Computed values

With GGA-PBE, we obtain for TaW$_{4}$GeSi$_{9}$ in No. 107 (-0.5% biaxial strain in the (001) plane) a density of states within about 0.4 eV of the Fermi energy of 0.198 states/eV per atom, an E$_{strained}$ − E$_{unstrained}$ of 1.037 meV per atom and a mean in-plane stress σ$_{∥}$ (positive = tensile) of -2.357 GPa.

With rVV10, we obtain for Mg14CuMnO16 in P4/mmm (-0.8% biaxial strain in the (001) plane) a density of states within about 0.4 eV of the Fermi energy of 0.111 states/eV per atom, a spin polarization near E$_{F}$ of 41.95 % and a highest spin magnetic moment among all atomic sites of 3.665 Bohr magnetons.

With r²SCAN, we obtain for Cd$_{3}$Cu$_{4}$O$_{7}$ in No. 44 a density of states within about 0.4 eV of the Fermi energy of 0.189 states/eV per atom, a spin polarization near E$_{F}$ of -19.38 % and a highest spin magnetic moment among all atomic sites of 0.553 Bohr magnetons.

With GGA-PBE, we obtain for MoIrSiGe in Pmm2 a density of states within about 0.4 eV of the Fermi energy of 0.564 states/eV per atom.

Calculations on HfTaMoC3 in C2 with WC yield a density of states within about 0.4 eV of the Fermi energy of 0.397 states/eV per atom.

Calculations on CoPtNi$_{6}$Si$_{4}$ in No. 6 (+1.6% uniaxial strain along [010], other dimensions held) with vdW-DF-C09 yield a density of states within about 0.4 eV of the Fermi energy of 0.459 states/eV per atom.

With GGA-PBEsol, we obtain for TaW$_{2}$Mo$_{2}$C$_{5}$ in No. 156 (P3m1 order with 7% unlike pairs) a density of states within about 0.4 eV of the Fermi energy of 0.296 states/eV per atom and a ΔE relative to the P3m1 ordered structure (20% unlike pairs) of -0.295 meV per atom.

With GGA-PBE, we obtain for Ti$_{3}$Rh$_{5}$ in No. 55 a density of states within about 0.4 eV of the Fermi energy of 0.541 states/eV per atom.

Calculations on T2-V$_{5}$B$_{2}$Si (-1% biaxial strain in the (001) plane) with WC yield a density of states within about 0.4 eV of the Fermi energy of 0.471 states/eV per atom.

Calculations on NbFe$_{6}$Ge$_{6}$ in No. 191 with GGA-PBE yield a density of states within about 0.4 eV of the Fermi energy of 0.866 states/eV per atom, a spin polarization near E$_{F}$ of -23.76 % and a highest spin magnetic moment among all atomic sites of 1.989 Bohr magnetons. Experimentally, it has an ordered moment of 2.05 μB (for Fe, 2 K, powder neutron diffraction).

With r²SCAN, we obtain for MoB$_{2}$ in No. 194 (+2.25% uniaxial strain along [1-100], other dimensions held) a density of states within about 0.4 eV of the Fermi energy of 0.275 states/eV per atom, an E$_{strained}$ − E$_{unstrained}$ of 8.163 meV per atom and a uniaxial stress (tension positive) of 12.52 GPa.

With GGA-PBEsol, we obtain for Ba$_{3}$SrCo$_{4}$O$_{12}$ in No. 6 (spins ferromagnetic) a density of states within about 0.4 eV of the Fermi energy of 0.440 states/eV per atom, a spin polarization near E$_{F}$ of -74.05 % and a highest spin magnetic moment among all atomic sites of 0.770 Bohr magnetons.